BLYP predicts that Li3Ti2Ni2O8 (space group C2/m) has a largest on-site spin moment of 1.500 μB.
DFT-PBEsol predicts that the (100) surface of rutile VO2 (space group P42/mnm) (6.8 Å film) (remark: doubtful: differences from other cells or methods may come from unequal k-meshes, smearings or other settings) has a largest on-site spin moment of 1.071 μB.
mBJ predicts that As replacing S in zincblende BeS (space group F-43m, cubic) (6.25% As) has a largest on-site spin moment of 0.306 μB.
r²SCAN+D4 predicts that the EuMg2Bi2(0001) surface (space group P-3m1, trigonal) (15.3 Å film) has a largest on-site spin moment of 6.589 μB.
DFT (r2SCAN) gives Hg replacing Al in MgInAlO4 (space group R3m, rhombohedral) (1 in 4) a largest on-site spin moment of 0.216 μB.
DFT-PBE predicts that K2NiF4 (space group I4/mmm, tetragonal) has a largest on-site spin moment of 1.645 μB. As measured, it has an ordered moment of 2 μB (K2NiF4 type, for Ni).
hybrid DFT (HSE06) gives ReWS3Se (space group P3m1, trigonal) a largest on-site spin moment of 0.662 μB.
rev-vdW-DF2 predicts that neutral antisite Mo on the Te sublattice in MoSTe (space group P-3m1, trigonal) (under +3% of biaxial strain in the (0001) plane (on the ordered crystal's own axes), 24-atom cell) has a largest on-site spin moment of 1.307 μB.
WC gives CrReO4 (space group P-43m, cubic) a largest on-site spin moment of 3.724 μB. Experimentally, CrReO4 (C2/m) has an ordered moment of 1.91 μB (for Cr, 2 K, neutron powder diffraction).
DFT-PBE gives a sheet of GeCrTe3 a largest on-site spin moment of 2.852 μB.
PBE+D3 predicts that a neutral Ca vacancy in CsCaBr3 (space group P63/mmc) (30-atom cell) (remark: doubtful: the cell's symmetry or starting geometry may have kept it from a lower structure) has a largest on-site spin moment of 0.166 μB.
DFT-PBE predicts that the NbMnN(110) surface (space group I4_1md, tetragonal) (6.0 Å film) (remark: doubtful) has a largest on-site spin moment of 2.163 μB.